We ran rev-vdW-DF2 on skutterudite CoAs<sub>3</sub> and found that its bulk modulus B<sub>0</sub> is 117 GPa. In the lab, it shows a bulk modulus of 101 GPa (skutterudite).
We ran r²SCAN on rubidium-intercalated graphite (RbC<sub>8</sub>) and found that its cell length a is 4.949 Å, its lattice parameter b is 8.572 Å and its c is 22.652 Å. As measured, it has a = 4.926, b = 8.532, c = 22.471 Å (X-ray diffraction, on the paper's own axes).